formula, space group, case, functional, remark, result, measured
trigonal WSi5C6, P3m1, -, HISS, -, stiffness matrix element C33 585.1 GPa; stiffness matrix element C44 141.3 GPa; Hill-averaged Poisson ratio 0.206; vL (polycrystal) 9.758 km/s; polycrystalline transverse sound velocity 5.935 km/s; Debye temperature ΘD from the average sound velocity 890.0 K, -
scheelite-type ScVO4, I41/a, +0.75% biaxial strain in the (001) plane, HSE06, -, calculated bandgap 4.09 eV, "unstrained ScVO4 (I41/amd): optical gap 3.49 eV (77 K, lowest band of the luminescence excitation spectrum)"
orthorhombic ordered Ba0.25Sr0.75S, Cmmm, -, r2SCAN, -, harmonic average of the effective mass of holes over crystal directions 0.583 m_0, -
monoclinic In2Ga2N3As, Cm, -, PBEsol, -, bulk modulus K 107 GPa, -
CuHg2GaTe2SeS, P1, -, LDA, -, V/N 26.1 A^3/atom, -
tetragonal Al3CuAg, I4mm, -, optB88-vdW, -, mean density of states in a window of roughly ±0.2 eV centred on EF 0.342 states/eV per atom, -
orthorhombic CaSiPAs, I212121, -, HSE06, -, calculated minimum direct band gap 2.160 eV, -
trigonal WZrS2Te2, P3m1, -, rVV10, -, bulk modulus K 39 GPa, -
LaAgNiZn, R3m, on the lattice of LaRhNiZn, r2SCAN, -, phonon-limited basal-plane resistivity at 300 K 19.10 uOhm cm; phonon resistivity ρph parallel to c at T = 300 K 50.53 uOhm cm; electron-phonon interaction constant lambda 0.442; mean free path of electrons at 300 K 5.853 nm, -
Pb2Sn4Se5Te, P3m1, -, rev-vdW-DF2, doubtful: the gap is so narrow that the bands may be inverted, harmonic average of the effective mass of holes over crystal directions 0.218 m_0, -
tetragonal AgNiTi2, P4mm, -, r2SCAN, -, lowest optical phonon frequency at Γ (imaginary shown as negative) 137.8 1/cm, -
triclinic Ni3Ru3MoNb2W3, P-1, -, r2SCAN, "doubtful: the average over energy may be far from the value at the Fermi level itself, and can even change the other way", mean density of states in a window of roughly ±0.4 eV centred on EF 0.650 states/eV per atom, -